Benchmark for Bi2Ir2O7 (Fd-3m)

### Lattice constant a
| source | value | notes |
|---|---|---|
| measured | 10.331 Å | pyrochlore, powder, X-ray diffraction |
| measured | 10.311 Å | cubic pyrochlore, single crystal, 90 K, single-crystal X-ray diffraction |
| r2SCAN | 10.36 Å | calculated |

### Band gap
| source | value | notes |
|---|---|---|
| measured | 0 eV | a metal, no gap |
| vdW-DF-C09 | 0.00 eV | calculated |
| MS1 | 0.00 eV | calculated |
| mBEEF | 0.00 eV | calculated |
| SCAN | 0.00 eV | calculated |
| r2SCAN | 0.00 eV | calculated |
| LDA | 0.00 eV | calculated |
| optB86b-vdW | 0.00 eV | calculated |
| WC | 0.00 eV | calculated |
| HLE17 | 0.00 eV | calculated |
| TPSS | 0.00 eV | calculated |
| HSE06 | 0.00 eV | calculated |
| r²SCAN-L | 0.00 eV | calculated |
| PBEsol | 0.00 eV | calculated |
| BLYP | 0.00 eV | calculated |